{"compound": "lunar caustic (AgNO3)", "space_group": "R-3c", "method": "mBEEF", "volume [Å³ per atom]": 14.0, "experiment": "AgNO3 (Pbca): volume = 12.97 Å³/atom (diffraction)"}
{"compound": "C5 Zr6", "space_group": "C2/m", "method": "N12", "volume [Å³ per atom]": 13.7}
{"compound": "SnCSi", "space_group": "Imm2", "system": "-1.2% biaxial strain in the (001) plane", "method": "CHGNet 0.3.0 (machine-learned potential)", "energy relative to the unstrained cell [meV/atom]": 1.312, "mean in-plane stress, positive in tension [GPa]": -1.038}
{"compound": "Au2 In2 Mg2 Sc1 Zr1", "space_group": "P-4m2", "method": "PBEsol", "elastic constant C33 [GPa]": 119.8, "elastic constant C44 [GPa]": 49.95, "Poisson's ratio (Hill average)": 0.349, "longitudinal speed of sound in a polycrystal [km/s]": 3.938, "transverse speed of sound in a polycrystal [km/s]": 1.896, "elastic Debye temperature [K]": 235.3}
{"compound": "Al1 As1 B2 P2", "space_group": "Imm2", "system": "-0.5% biaxial strain in the (100) plane", "method": "HSE06", "calculated band gap [eV]": 0.97}
{"compound": "Al4 Se2 Si1 Sn1", "space_group": "I-4", "method": "rSCAN", "remark": "doubtful: it includes the strain energy of another functional's geometry", "formation energy [eV per atom]": -0.34}
{"compound": "NaLi2AcP2", "space_group": "P-3m1", "method": "r2SCAN", "formation energy [eV per atom]": -1.07}
{"compound": "C2 Mg1 Na2 O6", "space_group": "R-3m", "method": "PBEsol", "remark": "without LO-TO splitting", "highest zone-center phonon [cm⁻¹]": 1465}
{"compound": "GaAl2N3", "space_group": "Imm2", "method": "r2SCAN", "lowest optical phonon at the zone centre (negative if imaginary) [cm⁻¹]": 220.5, "mean lattice thermal conductivity at 300 K [W/(m K)]": 113.9, "mean lattice thermal conductivity at 300 K with a single isotope of each element [W/(m K)]": 119.4}
{"compound": "stannite Cu2ZnSiTe4", "system": "-1.5% uniaxial strain along [110]", "method": "r2SCAN", "remark": "without LO-TO splitting", "highest zone-center phonon [cm⁻¹]": 351}
{"compound": "Ag2 Ga1 Sc1 Se4", "space_group": "I-4", "method": "HSE06", "calculated band gap [eV]": 2.41}
{"compound": "Cu3 K1 O2", "space_group": "P-3m1", "method": "PBEsol", "electron effective mass [electron masses]": 1.03}
{"compound": "NiAs-type TiSe", "space_group": "P63/mmc", "system": "+2% biaxial strain in the (11-20) plane", "method": "r2SCAN", "volume [Å³ per atom]": 17.5, "experiment": "unstrained TiSe (P63/mmc): volume = 17.06 Å³/atom (diffraction)"}
{"compound": "RbGaF3", "space_group": "P-1", "method": "SCAN", "remark": "doubtful: it includes the strain energy of another functional's geometry", "formation energy [eV per atom]": -2.78}
{"compound": "As4 Os1", "space_group": "C2221", "method": "PET-OMat-S (machine-learned potential)", "formation energy [eV per atom]": -0.06}
{"compound": "H3 I3 Se3 Ti1 Zr2", "space_group": "Cm", "method": "MS-B86bl", "hole mass (harmonic mean over directions) [m_e]": 0.887}
{"compound": "AlN", "space_group": "F-43m", "system": "+3.38% shear strain between [110] and [001]", "method": "AM05", "energy relative to the unstrained cell [meV/atom]": 6.753, "shear stress [GPa]": 6.096}
{"compound": "Ir5 P1 Ti1", "space_group": "P4/mmm", "method": "HSE06", "elastic constant C33 [GPa]": 569.7, "elastic constant C44 [GPa]": 156.4, "Poisson's ratio (Hill average)": 0.271, "longitudinal speed of sound in a polycrystal [km/s]": 5.638, "transverse speed of sound in a polycrystal [km/s]": 3.158, "elastic Debye temperature [K]": 432.7}
{"compound": "Mn1 P1 Se1", "space_group": "Pmn21", "method": "PBEsol", "lowest optical phonon at the zone centre (negative if imaginary) [cm⁻¹]": 158.1}
{"compound": "As1 Hg2 I2", "space_group": "P-1", "system": "at 2 GPa", "method": "PET-MAD-S 1.6+D3(BJ) (machine-learned potential)", "remark": "without LO-TO splitting", "highest zone-center phonon [cm⁻¹]": 250}
{"compound": "scandium oxysulphide (Sc2O2S)", "space_group": "P-3m1", "method": "PBEsol", "lowest optical phonon at the zone centre (negative if imaginary) [cm⁻¹]": 194.6, "mean electronic relative permittivity": 6.483, "long-wavelength refractive index (mean over directions)": 2.546, "birefringence (extraordinary less ordinary index)": -0.030}
{"compound": "zirconium silicon sulfide (ZrSiS)", "space_group": "P4/nmm", "method": "r2SCAN", "lattice constant a [Å]": 3.544, "lattice constant c [Å]": 8.176, "density [g/cm³]": 4.897, "mean distance to the nearest neighbour [Å]": 2.610, "mean distance from S to its 5 nearest neighbours [Å]": 2.710, "experiment": "a = 3.55, c = 8.07 Å (PbFCl type, X-ray diffraction), density = 4.91 g/cm³ (tetragonal, directly measured density)"}
{"compound": "N1 P1 Sc2", "space_group": "P4/mmm", "system": "at 4.5 GPa", "method": "optB88-vdW", "density of states within about 0.2 eV of the Fermi level [states/eV per atom]": 0.075}
{"compound": "ordered SrS0.5Se0.5", "space_group": "P4/mmm", "method": "LDA", "volume [Å³ per atom]": 27.5}